| formula | space group | case | observed | functional | remark | result |
|---|---|---|---|---|---|---|
| ordered AlSiTe0.25S0.75 | #6 | - | - | rVV10 | - | calculated band gap Eg 1.3 eV |
| Li2TeI6 | #162 | - | - | SCAN | doubtful: it includes the strain energy of another functional's geometry | heat of formation -0.9 eV/atom |
| BaSrZnGe | #38 | - | - | HSE | - | calculated band gap Eg 0.0 eV |
| Ca2MgSi3 | #166 | - | - | r²SCAN+D3(BJ)-ATM | - | mean atomic volume 20 Å3/atom |
| gamma′-GaSe | - | biaxially strained by -3% in the (0001) plane | unstrained GaSe (P63/mmc): volume = 24.13 Å³/atom (diffraction) | HSE06+D3 | - | mean atomic volume 24 Å3/atom |
| K2AlTlI6 | #146 | - | - | GGA-PBEsol | without LO-TO splitting | top zone-centre optical mode 224 1/cm |
| Ruddlesden–Popper Sr3Ti2O7 | - | biaxially strained by +1.6% in the (001) plane | - | GGA-PBEsol | - | strain energy 5.972 meV atom⁻¹; average in-plane stress (tensile positive) 4.543 GPa |
| Al3NPAs | #156 | - | - | PET-OMAD-S (machine-learned potential) | - | heat of formation -0.5 eV/atom |
| Y2IrSi | #38 | uniaxial strain ε = -1% along [001] | - | HSE | without LO-TO splitting | top zone-centre optical mode 337 1/cm |
| PbCd3S4 | Cm | +3% biaxial strain in the (100) plane, other dimensions held | - | GGA-PBEsol | - | lowest q = 0 optical phonon frequency ν_opt (minus sign if imaginary) 32.73 1/cm |
| WZrS2Se2 | P3m1 | +0.8% biaxial strain in the (0001) plane | - | HSE | - | average DOS within approximately ±0.2 eV of the Fermi level 0.207 states/eV per atom |
| CdZnSnSe4 | #82 | biaxially strained by +1% in the (001) plane | - | HSE | - | calculated band gap Eg 1.8 eV |